DFT results

RbAgH2Br4 (I222, no. 23) / HSE06 / computed lowest direct band-gap energy E_dir: 4.369 eV
BaSF (C2/m, no. 12), (100) face, 5.9 Å thick layer / HSE12s / computed lowest direct band-gap energy E_dir: 2.872 eV [experiment: bulk BaSF (C2/m): band gap = 2.7 eV (optical reflectance)]
anatase TiO2 (I41/amd), (101) surface, 7.0 Å film / HSE06 / computed lowest direct band-gap energy E_dir: 4.927 eV [experiment: bulk TiO2 (anatase, I41/amd): smallest direct gap = 3.5 eV]
LaAuS2 (Pmma, no. 51), (001) face, 17.3 Å thick layer / MS1 / computed lowest direct band-gap energy E_dir: 0.741 eV
NaTlO2 (I41/amd, no. 141), (101) face, 4.3 Å thick layer / HSE06 / computed lowest direct band-gap energy E_dir: 2.981 eV
Cu2ZrSSeTe (C2/m), (001) surface, 14.0 Å film / HSEsol / computed lowest direct band-gap energy E_dir: 0.964 eV
Cs2VOF5 (I4mm, no. 107) / r2SCAN / computed lowest direct band-gap energy E_dir: 3.320 eV
BeP2 (P41212, no. 92), (001) face, 8.5 Å thick layer / HSEsol / computed lowest direct band-gap energy E_dir: 2.291 eV
FeGaAl (I4mm) / HSE06 / computed lowest direct band-gap energy E_dir: 1.548 eV
Cs2Zn2STe2 (C2/m), (010) surface, 11.0 Å film / HSE06 / computed lowest direct band-gap energy E_dir: 2.857 eV
InGaS3 (Cmc21, no. 36) / HSE06+D3(BJ) / computed lowest direct band-gap energy E_dir: 2.958 eV [experiment: InGaS3 (P61): band gap = 2.73 eV (imaging spectroscopic ellipsometry)]
LaNiBi (F-43m) / HSE06 / computed lowest direct band-gap energy E_dir: 1.437 eV / reciprocal of the direction-averaged inverse hole effective mass: 0.169 m₀
InAl3As3Sb (R3m, no. 160), (11-20) face, 8.4 Å thick layer / HSE06 / computed lowest direct band-gap energy E_dir: 1.941 eV
CdO, (110)-cut slab, ~11 Å thick, outermost Cd replaced by Mg / HSE03 / computed lowest direct band-gap energy E_dir: 2.216 eV
GeO2 (C2/m), (001) surface, 6.0 Å film / HSE06 / computed lowest direct band-gap energy E_dir: 4.887 eV [experiment: bulk GeO2 (rutile, P42/mnm): band gap = 4.68 eV]
InGa2Te2Se (Cm, no. 8), 2D form, 2-layer-thick film / HSE06+D3 / computed lowest direct band-gap energy E_dir: 1.998 eV